First-principles data

Ga1 La1 O1 S2 in #57 | HSE06 | computed min. direct gap 3.08 eV | computed band-gap energy (incl. SOC) 3.04 eV [expt.: band gap = 3.0 eV (diffuse reflectance)]
Gd1 K1 Te6 Th1 in #38 | HSE06 | computed min. direct gap 0.42 eV
Ag1 Cd2 In1 Se4 in #31 | HSE06 | computed min. direct gap 1.29 eV
Cd2 S3 Zn1 in #36 | HSE06 | computed min. direct gap 2.48 eV | density 4.55 g/cc | E_hull (compound itself excluded from the hull) 5 meV/atom
Hf1 Mg1 Na2 O12 P2 S1 in #9 | PBE0 | computed min. direct gap 7.26 eV | computed band-gap energy (incl. SOC) 7.20 eV | density 3.54 g/cc | E_hull (compound itself excluded from the hull) 51 meV/atom
ordered MgSn₀.₅Si₀.₅N₂ in #121 | HSE06 | computed min. direct gap 3.22 eV
Au1 Cu1 S1 in #67 | HSEsol | computed min. direct gap 2.48 eV | density 7.42 g/cc | E_hull (compound itself excluded from the hull) 35 meV/atom
La4 O12 Ti3 in #148 | HSE06 | computed min. direct gap 4.56 eV [expt.: band gap = 3.95 eV (powder, diffuse reflectance onset)]
Ba1 S1 Se2 in #4 | HSE06 | computed min. direct gap 2.11 eV
CaLa2S4 in I-42d | r2SCAN+rVV10 | computed min. direct gap 2.54 eV [expt.: CaLa2S4 (Th3P4 type, I-43d): band gap = 2.7 eV (powder)]
CdIn2S4 in Fd-3m | HSE06 | computed min. direct gap 2.43 eV | computed band-gap energy (incl. SOC) 2.29 eV [expt.: smallest direct gap = 2.62 eV (300 K, absorption), band gap = 2.21 eV (300 K, indirect, reflectivity)]
As1 Cd1 Ge1 P1 in #24 | HSE06 | computed min. direct gap 1.04 eV
double perovskite Ba₂YSbO₆ in #225 | HSE06 | computed min. direct gap 5.83 eV | computed band-gap energy (incl. SOC) 5.83 eV | density 6.48 g/cc | E_hull (compound itself excluded from the hull) -95 meV/atom
O4 Sn1 V1 in #109 | r2SCAN+U | computed min. direct gap 1.24 eV | computed band-gap energy (incl. SOC) 1.23 eV
In1 Sc1 Se3 in #36 | HSE06+D3 | computed min. direct gap 1.81 eV | density 5.43 g/cc | E_hull (compound itself excluded from the hull) 56 meV/atom
Ca1 O3 Sr2 in #164 | HSE06 | computed min. direct gap 5.07 eV | computed band-gap energy (incl. SOC) 4.85 eV
ordered Sr₀.₈Ca₀.₂O in #87 | r2SCAN0 | computed min. direct gap 6.04 eV | density 4.79 g/cc | E_hull (compound itself excluded from the hull) 20 meV/atom
Hg1 O8 Th1 V2 in #119 | HSE06 | computed min. direct gap 4.12 eV
kesterite Cu₂ZnGeS₄ | HSE06 | computed min. direct gap 1.91 eV [expt.: band gap = 2.25 eV (single crystal, spectroscopic ellipsometry at room temperature)]
Ca1 Cs1 In1 O3 in #63 | r2SCAN | computed min. direct gap 2.61 eV
Li2 S4 Si1 Zn1 in #7 | HSE06 | computed min. direct gap 4.70 eV
F6 Li1 Ru1 in #148 | HSE06 | computed min. direct gap 3.71 eV
Bi1 Ca1 La1 O6 Sr1 in #7 | HSE06 | computed min. direct gap 4.23 eV
CsCuCdS2 in Cmme | HSE06 | computed min. direct gap 3.43 eV | density 4.42 g/cc | E_hull (compound itself excluded from the hull) 6 meV/atom
Cs2 Te1 in #62 | HSEsol | computed min. direct gap 2.56 eV | computed band-gap energy (incl. SOC) 2.40 eV | density 4.30 g/cc | E_hull (compound itself excluded from the hull) 8 meV/atom [expt.: band gap = 3.2 eV (p-type), band gap = 3.3 eV, density = 4.3 g/cm³ (pycnometric)]
Bi1 Rh1 Te1 in #198 | HSEsol | computed min. direct gap 0.67 eV | computed band-gap energy (incl. SOC) 0.33 eV | density 10.82 g/cc | E_hull (compound itself excluded from the hull) -94 meV/atom [expt.: Bi1 Rh1 Te1 (pyrite type): density = 10.61 g/cm³ (298 K, X-ray density)]
thortveitite-type In₂Si₂O₇ | HSE06 | computed min. direct gap 4.79 eV | computed band-gap energy (incl. SOC) 4.72 eV
F6 Mn1 Sn1 in #148 | HSE06 | computed min. direct gap 3.97 eV | computed band-gap energy (incl. SOC) 3.97 eV
Cl1 Er3 O4 in #63 | HSE06 (remark: 4f levels left out) | computed min. direct gap 5.68 eV
Ge1 Li2 S4 Zn1 in #82 | HSE06 | computed min. direct gap 4.00 eV | computed band-gap energy (incl. SOC) 3.91 eV | density 2.90 g/cc | E_hull (compound itself excluded from the hull) -24 meV/atom [expt.: Ge1 Li2 S4 Zn1 (α, orthorhombic): band gap = 4.07 eV, density = 2.922 g/cm³ (calculated from X-ray cell); Ge1 Li2 S4 Zn1 (β, monoclinic, Pc): band gap = 3.49 eV]
Bi1 In1 O4 in #13 | r2SCAN | computed min. direct gap 0.24 eV
ordered MgSe₀.₈S₀.₂ in #71 | HSE06 | computed min. direct gap 2.69 eV